DFT results

At the LDA+SOC level, HfSiGe2 (space group R3m) (remark: doubtful: it includes the strain energy of another functional's geometry) shows a formation energy from the elements of 0.34 eV/atom. According to GGA-PBEsol, Ga3Sb2As (space group I-4m2) has an average volume per atom of 26.6 A^3/atom. At the rev-vdW-DF2 level, AlCo (space group Cm, #8) shows a magnetic moment of 0.07 μB per atom. At the PET-OMat-S (machine-learned potential) level, Ta3GeSi5 (space group Cm) shows an average volume per atom of 15.0 A^3/atom. According to PBE+D3(BJ), Sb2Se3 (space group Pnma, #62) (ε_[001] = -1.5%, uniaxial) has a m_h* (harmonic average over directions) of 0.385 mₑ, a strain energy of 0.929 meV per atom and an axial stress under uniaxial loading (tensile positive) of -0.731 GPa. According to SevenNet-0 (machine-learned potential), Zn4Te3Se (space group Pm-3m) has a bulk modulus of 54 GPa. At the PBEsol+D3(BJ) level, wurtzite ZnTe shows a Voigt–Reuss–Hill shear modulus of 20.90 GPa, a Hill Young's modulus E_H of 56.04 GPa, an elastic stiffness constant C11 of 90.25 GPa, an elastic stiffness constant C12 of 48.28 GPa and an elastic stiffness constant C13 of 37.39 GPa. In experiments on ZnTe (F-43m), the shear modulus is 23.5 GPa and the Young's modulus is 61.1 GPa. According to GGA-PBE, Ti3GeO8 (space group Cmmm, #65) ((010) in-plane biaxial strain of +2.4%) has an average volume per atom of 10.9 A^3/atom. At the PW91 level, MnTiSi2 (space group Pmn21, #31) shows a magnetic moment of 0.23 μB per atom. According to RPBE, MnPS3 (space group C2/m, #12) (remark: not the ground state) has a calculated VBM–CBM gap of 0.00 eV. Experiment gives it a band gap of 2.94 eV (layered MPS3 structure, 5 K, optical). At the PBE+D3(BJ) level, SiC7 (space group P-43m, #215) shows a m_e* of 0.42 mₑ. At the LDA level, Pd4AuAgSn4 (space group Pm) (+4.5% shear strain between [100] and [010]) shows a N(E) within ~0.2 eV of E_F of 0.343 states/eV per atom, a strain energy of 2.328 meV per atom and a tangential stress of 0.961 GPa. According to GGA-PBE, rhombohedral TiBaO3 (remark: doubtful: it includes the strain energy of another functional's geometry) has a relative energy E_rel (reference: Amm2 structure) of -0.97 meV per atom. According to GGA-PBEsol, AgAuTe (space group Cmcm) (-4.5% uniaxial strain along [001], other dimensions held) (remark: without LO-TO splitting) has a highest phonon wavenumber at q = 0 (without LO–TO splitting) of 190 cm^-1. At the HSE06@PBE level, GaIn3O6 (space group R3, #146) ([0001]–[11-20] shear strain: +1.2%) shows a calculated VBM–CBM gap of 2.61 eV. At the PET-MAD-S 1.6 (machine-learned potential) level, SnGe7 (space group P3m1, #156) shows a bulk modulus of 56 GPa. According to MACE-MPA-0+D3(BJ) (machine-learned potential), VBiC2 (space group R3m, #160) has a lowest ω_opt(Γ) (< 0 if imaginary) of 50.86 cm^-1. At the r²SCAN level, a sheet of VOCl (in-plane ε_xx = ε_yy = -2%) shows a mean nearest-neighbour (NN) spacing of 2.086 Å, a thickness between the outermost atoms of 5.345 Å, a smallest first-neighbour distance of vanadium of 1.947 Å and a distance from V to its farthest first-shell neighbor of 2.365 Å. According to MACE-MPA-0+D3(BJ) (machine-learned potential), BaSr2Zr3O9 (space group P4/mmm) (remark: without LO-TO splitting) has a highest phonon wavenumber at q = 0 (without LO–TO splitting) of 812 cm^-1. At the r²SCAN level, L21 AlRu2Nb shows a formation energy from the elements of -0.76 eV/atom. According to r²SCAN, CrBiMoSb3 (space group Pm) (+2.4% uniaxial strain along [100]) has a N(E) within ~0.2 eV of E_F of 0.340 states/eV per atom, a spin polarization near E_F of -58.13 % and a largest single-site spin moment (m_max) of 3.559 μB. According to r²SCAN, Si3CO8 (space group P1) has an average volume per atom of 14.0 A^3/atom. At the r²SCAN level, GaSi3 (space group Fm-3m, #225) shows a formation energy from the elements of 0.65 eV/atom. At the GGA-PBE level, ZrHfO4 (space group P21/m, #11) ((001) in-plane biaxial strain of +2%) shows a m_h* (harmonic average over directions) of 1.206 mₑ. At the LDA level, ZrSiC2 (space group P63mc, #186) shows an average volume per atom of 12.8 A^3/atom. According to PET-OMat-S+D3(BJ) (machine-learned potential), In2Ga3P4As (space group Imm2) has a bulk modulus of 70 GPa. At the GGA-PBE level, BiTlCs2Br6 (space group Fm-3m, #225) ((001) in-plane biaxial strain of -1.5%) shows an average volume per atom of 43.1 A^3/atom. At the r²SCAN level, GaAlAg2Se4 (space group I-4, #82) shows a m_e* of 0.13 mₑ. According to WC, hexagonal Gd2O3 (space group P-3m1) has a largest single-site spin moment (m_max) of 6.903 μB. According to PBE+D3(BJ), K4GeCS6 (space group P-62m, #189) (remark: doubtful: it includes the strain energy of another functional's geometry) has a formation energy from the elements of -0.80 eV/atom. According to GGA-PBEsol, Fe4ScGd (space group F-43m, #216) (at 12 gigapascals) (remark: not the ground state) has an average volume per atom of 13.2 A^3/atom. According to r²SCAN, a sheet of ZrS2 has a lowest ω_opt(Γ) (< 0 if imaginary) of 158.3 cm^-1.